{"formula": "SnBiSbSe4", "case": "sheet", "xc": "DFT (PBE)", "average in-plane Young's modulus of the sheet [N/m]": 80.98}
{"formula": "MoCrGe2S2", "sg": "P2/m", "case": "-1.5% equibiaxial strain in (001)", "xc": "DFT (PBEsol)", "density of states within about 0.4 eV of the Fermi energy [states/eV per atom]": 0.609, "maximum spin magnetic moment on a single atom [Bohr magnetons]": 1.299, "strain energy per atom [meV per atom]": 3.023, "half-trace of the in-plane stress tensor (compression negative) [GPa]": -1.989}
{"formula": "CsCl-type LiHg", "sg": "Pm-3m", "case": "+1.5% uniaxial strain along [110]", "xc": "r2SCAN meta-GGA", "mean atomic volume [Å³ per atom]": 18.2, "observed": "unstrained LiHg (Pm-3m): volume 17.76 Å³/atom (diffraction)"}
{"formula": "CoZnO2", "sg": "P3m1", "xc": "DFT-LDA", "remark": "not the ground state; doubtful: the average over energy may be far from the value at the Fermi level itself, and can even change the other way", "density of states within about 0.2 eV of the Fermi energy [states/eV per atom]": 0.623}
{"formula": "CdZn3O4", "sg": "P3m1", "xc": "AM05", "enthalpy of formation [eV per atom]": -1.40}
{"formula": "MoSTe", "sg": "P3m1", "case": "-2% biaxial strain in the (0001) plane", "xc": "rVV10", "mean atomic volume [Å³ per atom]": 21.6}
{"formula": "SnGeSi14", "sg": "P-42m", "xc": "GFN1-xTB (tight binding)", "incompressibility [GPa]": 83}
{"formula": "InGaN2", "sg": "P3m1", "case": "uniaxially strained by -3% along [1-100]", "xc": "vdW-DF-cx", "remark": "doubtful: the gap is so narrow that the bands may be crossed or inverted", "calculated Eg [eV]": 0.12, "observed": "In0.5Ga0.5N (alloy, wurtzite, P63mc): band gap 1.75 eV (film, 295 K, optical absorption)"}
{"formula": "LaBiAl2O6", "sg": "I-42m", "xc": "DFT (PBE)", "mean atomic volume [Å³ per atom]": 11.1}
{"formula": "Cu2InGaO4", "sg": "P-3m1", "xc": "DFT (PBEsol)", "enthalpy of formation [eV per atom]": -1.25}
{"formula": "Ga4AlAs5", "sg": "I-4m2", "xc": "DFT (PBE)", "incompressibility [GPa]": 62}
{"formula": "Pb3CdSeTe3", "sg": "Pmmm", "xc": "DFT (PBEsol)", "enthalpy of formation [eV per atom]": -0.37}